Simulation summary

magnesium oxide, on the r2SCAN structure by r2SCAN with independent particles and HSE06's gap -> high-frequency dielectric constant 2.84 [expt.: electronic permittivity = 2.95 (table mostly at 300 K)]
γ-nickel orthosilicate by B3LYP -> second-order elastic constant C33 344 GPa, second-order elastic constant C44 108 GPa, second-order elastic constant C66 108 GPa [expt.: C44 = 106 GPa (spinel, single crystal, 298 K)]
xenotime yttrium phosphate [I4_1/amd] by r2SCAN+D3 (remark: without LO-TO splitting) -> ω_max(Γ) 1064 cm⁻¹ [expt.: highest zone-centre phonon = 1058 cm⁻¹ (Raman)]
cubic spinel zinc gallate by HSE06+D3 -> bulk modulus K 205 GPa [expt.: bulk modulus = 233 GPa (spinel)]
trirutile cobalt antimonate by HSE06 -> Θ_D 585 K
rock-salt lanthanum monosulfide [Fm-3m] by optB86b-vdW -> ω_TO(Γ) 265 cm⁻¹
B20 manganese monosilicide by r2SCANh -> theoretical band gap 0.00 eV [expt.: band gap = 0 eV (a metal, no gap)]
pretulite (scandium phosphate) by r2SCAN+D3 -> highest zone-center phonon frequency with LO-TO splitting 1210 cm⁻¹
cadmium antimonide [Pbca] by RPBE -> E_f -0.07 eV/atom [expt.: formation enthalpy = -14.4 kJ/mol (298 K)]
BaB6 [Pm-3m] by optB86b-vdW -> unit cell dimension a 4.260 Å [expt.: a = 4.271 Å (CaB6 type, 300 K, X-ray diffraction)]
tetragonal barium tungstate by AM05 -> isotropic shear modulus 24.2 GPa, polycrystalline Young's modulus E 63.7 GPa, isotropic Poisson ratio ν 0.315, second-order elastic constant C11 91.3 GPa, second-order elastic constant C12 50.1 GPa, second-order elastic constant C13 39.6 GPa
BaCuSeF [P4/nmm], on the r2SCAN structure by HSE06 with spin-orbit coupling -> theoretical band gap 2.47 eV [expt.: band gap = 3.0 eV (P4/nmm, 298 K, bulk, undoped)]
copper zinc silicon sulfide [Pmn2_1] by revPBE -> atomic volume 18.9 Å3/atom [expt.: volume = 18.26 Å³/atom (296 K, diffraction)]
tetragonal diplatinum silicide by RPBE -> atomic volume 16.1 Å3/atom [expt.: volume = 15.49 Å³/atom (diffraction)]
Cs2CuCl4 [Pnma] by rev-vdW-DF2 -> E_f -1.55 eV/atom
alpha-cesium chloride by vdW-DF-cx -> atomic volume 34.0 Å3/atom [expt.: volume = 35.04 Å³/atom (diffraction)]
spinel tricobalt tetrasulfide by MS2 -> atomic volume 15.4 Å3/atom [expt.: volume = 14.91 Å³/atom (diffraction)]
Na2Ga2GeS6 [Fdd2] by BEEF-vdW -> unit cell dimension a 12.704 Å, b-axis lattice constant 23.073 Å, lattice parameter c 7.416 Å [expt.: a = 12.405, b = 22.73, c = 7.274 Å (single crystal, 293 K, single-crystal X-ray diffraction, on the paper's own axes)]
Heusler Pd2HfGa by LAK -> E_f -0.63 eV/atom
corundum-type V2O3 [R-3c] by revTPSS -> unit cell dimension a 4.906 Å, lattice parameter c 14.118 Å [expt.: a = 4.952, c = 14.005 Å (corundum, 298 K)]
bytízite (Cu3SbSe3) by PBEsol -> E_f -0.12 eV/atom [expt.: formation enthalpy = -164 kJ/mol (at 298 K, by electromotive force measurements)]
Ba2YCu3O7 [Pmmm] by revPBE -> second-order elastic constant C33 105 GPa, second-order elastic constant C44 43.8 GPa, second-order elastic constant C66 76.3 GPa
C14 zirconium dialuminide [P6_3/mmc] by BLYP -> atomic volume 18.2 Å3/atom
rock-salt ytterbium monosulfide by r2SCAN+rVV10 -> cohesive energy 5.17 eV/atom [expt.: cohesive energy = 199.4 kcal/mol, or 4.323 eV per atom (mass spectrometry)]
fcc palladium hydride by RPBE -> isotropic shear modulus 33.7 GPa, polycrystalline Young's modulus E 94.3 GPa, isotropic Poisson ratio ν 0.401, second-order elastic constant C11 179 GPa, second-order elastic constant C12 150 GPa, second-order elastic constant C13 150 GPa
zinc molybdate [P-1] by r2SCAN+D3 (remark: D3 may have made this false; of the electrons alone, at long wavelengths) -> index of refraction (n) 1.89, Δn 0.0615
Heusler Ru2MnGe by B3LYP -> atomic volume 13.9 Å3/atom
Na2SrGeS4 [R3c] by r2SCAN -> cohesive energy 3.83 eV/atom
calcite-type zinc carbonate by HSE06+D3 -> unit cell dimension a 4.643 Å, lattice parameter c 14.951 Å [expt.: a = 4.646, c = 15.002 Å (single crystal, single-crystal X-ray diffraction)]
chalcopyrite copper gallium diselenide by revPBE -> second-order elastic constant C33 78.0 GPa, second-order elastic constant C44 37.6 GPa, second-order elastic constant C66 37.8 GPa
c-boron nitride by RPBE -> bulk modulus K 359 GPa [expt.: bulk modulus = 382 GPa (zincblende, angle-dispersive XRD)]
barium hexaferrite [P6_3/mmc] by r2SCAN+rVV10 -> E_f -1.84 eV/atom